DFT results

formula, space group, case, expt., functional, result
TaSiC2, "R3m, No. 160", -, -, r2SCAN, D_calc 7.890 g/cm^3; mean nearest-neighbor separation 1.960 Å; lattice parameter a 3.201 Å; c 16.58 Å; mean Ta-site bond distance (CN = 4) 2.077 Å
ScB2C2, "P4/mbm, No. 127", -, ScB2C2 (Pbam): density 3.35 g/cm³ (from unit cell), PBEsol, D_calc 3.384 g/cm^3; mean nearest-neighbor separation 1.707 Å; lattice parameter a 5.262 Å; c 3.211 Å; mean Sc-site bond distance (CN = 16) 2.571 Å
Nb2HfC, "P6_3/mmc, No. 194", -, -, PBEsol, D_calc 9.909 g/cm^3; mean nearest-neighbor separation 2.411 Å; lattice parameter a 3.107 Å; c 15.09 Å; mean Hf-site bond distance (CN = 12) 3.106 Å
LuPdGe, "P6_3mc, No. 186", -, -, PBEsol, D_calc 10.71 g/cm^3; mean nearest-neighbor separation 2.655 Å; lattice parameter a 4.333 Å; c 6.751 Å; mean Pd-site bond distance (CN = 7) 2.749 Å
B2 RhY, -, -, "a = 3.41 Å (CsCl type, 298 K)", PBEsol, D_calc 8.224 g/cm^3; mean nearest-neighbor separation 2.930 Å; lattice parameter a 3.383 Å; mean Y-site bond distance (CN = 8) 2.930 Å
shandite-type Ni3Pb2Se2, "R-3m, No. 166", -, "a = 5.617, c = 14.286 Å (diffraction)", PBEsol, D_calc 9.739 g/cm^3; mean nearest-neighbor separation 2.438 Å; lattice parameter a 5.574 Å; c 14.23 Å; mean Se-site bond distance (CN = 3) 2.283 Å
ordered Hf0.5Zr0.5N, "P4/mmm, No. 123", -, -, PBEsol, D_calc 10.68 g/cm^3; mean nearest-neighbor separation 2.262 Å; average nearest-neighbor distance around Zr (CN = 6) 2.262 Å; average nearest-neighbor distance around Hf (CN = 6) 2.262 Å
ordered In0.5Al0.5P, "P3m1, No. 156", -, -, PBEsol, D_calc 3.709 g/cm^3; mean nearest-neighbor separation 2.412 Å; lattice parameter a 3.999 Å; c 6.586 Å; mean In-site bond distance (CN = 4) 2.511 Å
NiSi2, Fm-3m, -1.5% uniaxial strain along [001], "unstrained NiSi2 (cubic, Fm-3m): density 4.803 g/cm³", PBEsol, D_calc 4.885 g/cm^3; mean nearest-neighbor separation 2.332 Å; minimum distance from Si to its nearest neighbors 2.332 Å; longest Si–neighbour distance in the first coordination sphere 2.332 Å; average lateral strain 0.658 %
TaRhCoAl, "P4mm, No. 99", -, -, PBEsol, D_calc 11.47 g/cm^3; mean nearest-neighbor separation 2.534 Å; lattice parameter a 2.830 Å; c 6.684 Å; mean Ta-site bond distance (CN = 14) 2.833 Å
LaYCu2O4, P2/m, -, -, r2SCAN, D_calc 5.212 g/cm^3; mean nearest-neighbor separation 1.943 Å; lattice parameter a 6.061 Å; b-axis lattice constant 3.681 Å; c 6.401 Å; angle β between the conventional lattice vectors a and c 110.8 degrees
ordered K0.75Na0.25I, "Pm-3m, No. 221", -, -, PBEsol, D_calc 3.324 g/cm^3; mean nearest-neighbor separation 3.433 Å; lattice parameter a 6.866 Å; average nearest-neighbor distance around Na (CN = 6) 3.433 Å; average nearest-neighbor distance around K (CN = 6) 3.433 Å